| Compound | Symmetry | Functional | Calculated lowest direct band-gap energy E_dir [eV] | measured |
|---|---|---|---|---|
| cadmium diiodide | R-3m | rVV10 | 2.055 | CdI2 (P63mc): smallest direct gap 3.8 eV (at an unstated temperature, by optical reflectivity, on a single crystal) |